With HSE06@PBE, we obtain for a (11-20) slab of Na₃YCl₆ (R-3) (film 3.5 angstroms in thickness) a VBM depth below vacuum of 7.7 eV. With PBE0@PBE, we obtain for a (001) slab of rutile HfO₂ (film 8.0 angstroms in thickness) a VBM depth below vacuum of 6.8 eV. Calculations on a (010) slab of ordered In₀.₂Ga₀.₄Al₀.₄As (Cm) (film 8.2 angstroms in thickness) with PBE+D3(BJ) yield a VBM depth below vacuum of 5.1 eV. With PBEsol, we obtain for a (100) slab of ordered MgSn₀.₅Si₀.₅N₂ (I-4) (film 4.7 angstroms in thickness) a VBM depth below vacuum of 4.4 eV. Calculations on a (110) slab of antifluorite Li₂Se (Fm-3m) (film 17.0 angstroms in thickness) with PBE+D3(BJ) yield a VBM depth below vacuum of 5.2 eV. With HSE06, we obtain for a (100) slab of orthorhombic ZnSiN₂ (film 7.9 angstroms in thickness) a VBM depth below vacuum of 6.4 eV. Experimentally, CsPbBr3 (orthorhombic perovskite, Pnma) has an ionisation energy of 5.3 eV (polycrystalline film, measured in air, photoelectron spectroscopy in air). Calculations on a (100) slab of CsPbBr₃ (I4/mcm) (film 8.1 angstroms in thickness) with PBEsol yield a VBM depth below vacuum of 6.0 eV. Calculations on a (100) film of SiO2 (about 10 Å thick) with revPBE yield a VBM depth below vacuum of 8.4 eV. Calculations on the (100) surface of Ga2AlSbAs2 (I-4m2) (8.2 Å film) with optB88-vdW yield a VBM depth below vacuum of 4.9 eV. Calculations on a (010) slab of CdZn₂O₃ (Imm2) (film 20.0 angstroms in thickness) with HSE06@PBE yield a VBM depth below vacuum of 7.5 eV. With WC, we obtain for a (110) slab of 3C-SiC (6.2 Å layer with hydrogen surface passivation) a VBM depth below vacuum of 5.2 eV. Calculations on a freestanding sheet of CdSn₅O₆ (Pmm2) (2-layer) with LDA (remark: doubtful) yield a VBM depth below vacuum of 3.8 eV. With MS2, we obtain for a (100) slab of ordered SrCaSi₀.₅Ge₀.₅ (Pmn2₁) (film 9.8 angstroms in thickness) a VBM depth below vacuum of 2.9 eV. Calculations on the (010) surface of Mg3CdO4 (C2/m) (7.7 Å film) with PBE yield a VBM depth below vacuum of 4.6 eV. With r2SCAN, we obtain for the (110) surface of chalcopyrite AgGaS2 (I-42d) (6.1 Å film) a VBM depth below vacuum of 6.2 eV. When the (111) surface of Cu2O (Pn-3m) is measured, the ionisation energy is 5.78 eV ((111) face, 90 K, 6 eV laser photoemission). With HSE03, we obtain for a (111) slab of Cu₂O (Pn-3m) (film 9.8 angstroms in thickness) a VBM depth below vacuum of 5.5 eV. In experiments on the (10-10) surface of ZnO (P63mc), the ionisation energy is 7.82 eV ((10-10) face). Calculations on a (10-10) slab of wurtzite ZnO (P6₃mc) (film 8.4 angstroms in thickness) with LDA+U yield a VBM depth below vacuum of 6.6 eV. Measurements on Cs2SnI6 (Fm-3m) find an ionisation energy of 5.92 eV (approximate value, X-ray photoelectron spectroscopy). With PBEsol+D3(BJ), we obtain for a (111) slab of Cs₂SnI₆ (Fm-3m) (film 6.7 angstroms in thickness) a VBM depth below vacuum of 5.7 eV. With HSE06, we obtain for a (100) slab of α-WO₃ (P4/ncc) (film 7.9 angstroms in thickness) a VBM depth below vacuum of 9.7 eV. Calculations on a (010) slab of BaSnO₂ (P2₁/c) (film 10.9 angstroms in thickness) with PBEsol yield a VBM depth below vacuum of 3.5 eV. Calculations on a (0001)-oriented film of LiNbO₃ (around 9 angstroms thick, outermost lithium swapped out for potassium) with LDA yield a VBM depth below vacuum of 3.7 eV. Calculations on a (001) slab of rock salt CaSe (film 8.9 angstroms in thickness) with BLYP yield a VBM depth below vacuum of 4.5 eV. When the (110) surface of AlSb (F-43m) is measured, the ionisation energy is 5.15 eV (single crystal, (110) face, photoelectric threshold). With PBEsol, we obtain for a (110) slab of AlSb (F-43m) (film 17.4 angstroms in thickness) a VBM depth below vacuum of 4.8 eV. With vdW-DF-C09, we obtain for a (11-20) slab of ordered Sc₀.₅Ga₀.₅N (P3m1) (film 6.8 angstroms in thickness) a VBM depth below vacuum of 4.4 eV.